Calculated properties

At the LAK level, CaZnO2 [R-3m] shows an E_f of -2.40 eV atom⁻¹.
At the optB88-vdW level, HfNbO6Pb2 [P4/mmm] (+4.5% shear strain between [110] and [001]) shows an electronic DOS in a window of about ±0.2 eV centered on the Fermi energy of 0.325 states/eV per atom.
As measured, MgZnO2 (alloy, P63mc) has a band gap of 4.5 eV (film). According to HSE06@PBE, MgZnO2 [Pmn21] (+3% uniaxial strain along [010], other dimensions held) has a computed minimum vertical band gap of 3.336 eV.
According to DFT (PBE), YIn2N3 [P-3m1] has a frequency of the lowest Γ-point optical mode (negative values denote imaginary frequencies) of 93.24 cm-1.
At the DFT (PBE) level, Ca3In [Fm-3m] (+0.75% biaxial strain in the (111) plane) shows an electronic DOS in a window of about ±0.2 eV centered on the Fermi energy of 0.659 states/eV per atom, an average Fermi velocity of 4.487 10⁵ m/s, a total energy per atom referenced to zero strain of 0.815 meV per atom and a mean in-plane stress (negative in compression) of 0.499 GPa.
At the r2SCAN+D3(BJ) level, Se4SnZr [C2/m] (+2% uniaxial strain along [001]) shows a maximum first-shell Se–neighbour separation r_max of 2.785 Å and a mean lateral strain ε_lat of -0.585 %.
According to DFT (PBE), Mg3O5Zn2 [R-3m] has a computed minimum vertical band gap of 2.228 eV.
According to rSCAN, an atomically thin sheet of AgGaSeTe (on the lattice of InGaSeTe) has a computed energy band gap of 0.00 eV.
At the DFT (PBEsol) level, In2NSb [P-4m2] shows a frequency of the lowest Γ-point optical mode (negative values denote imaginary frequencies) of 53.45 cm-1.
According to r2SCAN meta-GGA, In3N7Sc4 [C2/m] has a reciprocal of the direction-averaged inverse hole effective mass of 0.498 m_0.
At the DFT (PBEsol) level, InScN2 [Cm] (on the lattice of InGaN2) (remark: without LO-TO splitting) shows a maximum zone-center phonon frequency (no LO-TO splitting) of 709 cm-1.
At the DFT-LDA level, Ge3Si3N8 [C2] (+1.5% shear strain between [010] and [001]) shows a conduction-band effective mass of 0.44 m_0.
According to DFT (PBEsol), Al2HfO6Pb [I-42m] has a ρ_calc of 8.670 g/cm3, an average nearest-neighbour interatomic distance of 1.992 Å, a unit-cell parameter a of 5.211 Å, a cell length c of 7.556 Å and an avg. NN distance at the Pb site (20 neighbors) of 2.887 Å.
At the DFT (PBEsol) level, GaInSb2 [P3m1] (+5.4% shear strain between [1-100] and [0001]) shows an average nearest-neighbour interatomic distance of 2.709 Å, a min. Ga–1NN distance of 2.663 Å and a maximum first-shell Ga–neighbour separation r_max of 2.716 Å.
According to r2SCAN meta-GGA, stannite copper cadmium tin selenide [I-42m] (+1% uniaxial strain along [110]) has a mean lateral strain ε_lat of -0.329 %.
Experimentally, AlCo (Pm-3m) has a band gap of 0 eV (metallic, no gap). According to LDA (VWN), AlCo [P-6m2] has a computed energy band gap of 0.00 eV.